r2SCAN predicts that ErCoSi (space group #62) has a V/N of 16.2 Å^3/atom. r²SCAN+rVV10 predicts that silver indium telluride (AgInTe2) (space group #115) has a V/N of 33.4 Å^3/atom. Measurements on AgInTe2 (I-42d) find a volume of 33.02 Å³/atom (diffraction). r2SCAN gives Li2WReN4 (space group Pmma) a V/N of 9.4 Å^3/atom. r²SCAN+U predicts that Mo3O4 (space group #141) has a V/N of 12.8 Å^3/atom. r2SCAN predicts that FePt2 (space group #139) has a V/N of 14.4 Å^3/atom. HSE06 predicts that InPS4 (space group #82) has a V/N of 25.4 Å^3/atom. Measurements on InPS4 (I-4) find a volume of 23.87 Å³/atom (diffraction). HSE06 gives β-gallium oxide a V/N of 10.5 Å^3/atom. In experiments on Ga2O3 (C2/m), the volume is 10.44 Å³/atom (273 K, diffraction). r2SCAN gives Ag2BeSnS4 (space group #82) a V/N of 21.2 Å^3/atom. r2SCAN predicts that Be4MoN4 (space group P63mc) has a V/N of 7.7 Å^3/atom. r²SCAN+rVV10 gives ordered AlSb0.5As0.5 (space group #31) a V/N of 25.8 Å^3/atom. r²SCANh gives Y17Fe6SbO36 (space group #1) a V/N of 13.3 Å^3/atom. r²SCAN+rVV10 gives BaAg2GeS4 (space group #121) a V/N of 23.2 Å^3/atom. As measured, it has a volume of 23.36 Å³/atom (diffraction). r²SCAN+rVV10 gives ordered Mg0.2Hg0.4Cd0.4Se (space group #119) a V/N of 28.1 Å^3/atom. r2SCAN predicts that CaSi4O9 (space group C2/m) has a V/N of 13.0 Å^3/atom. r2SCAN gives germanium arsenide (GeAs) (space group #194) a V/N of 25.5 Å^3/atom. r2SCAN gives NiTi7O16 (space group P21/m) a V/N of 11.2 Å^3/atom. r2SCAN gives Be2GaGe2N5 (space group Cmc21) a V/N of 9.7 Å^3/atom. r²SCAN+U gives ordered MgHf0.5Ti0.5O3 (space group #146) a V/N of 10.8 Å^3/atom. r²SCAN+rVV10 gives Na2Li6Ir6As7 (space group #174) a V/N of 15.6 Å^3/atom. r2SCAN gives LiCuAlBS4 (space group Pc) a V/N of 16.8 Å^3/atom. r2SCAN predicts that Li2BaPt3 (space group #191) has a V/N of 18.0 Å^3/atom. r²SCAN+rVV10 predicts that RbBa3Si4 (space group #59) has a V/N of 31.8 Å^3/atom. r2SCAN gives lithium iridate (Li2IrO3) (space group #12) a V/N of 8.9 Å^3/atom. HSE06+D3 predicts that zinc-blende ZnS (space group F-43m) has a V/N of 19.2 Å^3/atom. Measurements on it find a volume of 20.51 Å³/atom (diffraction).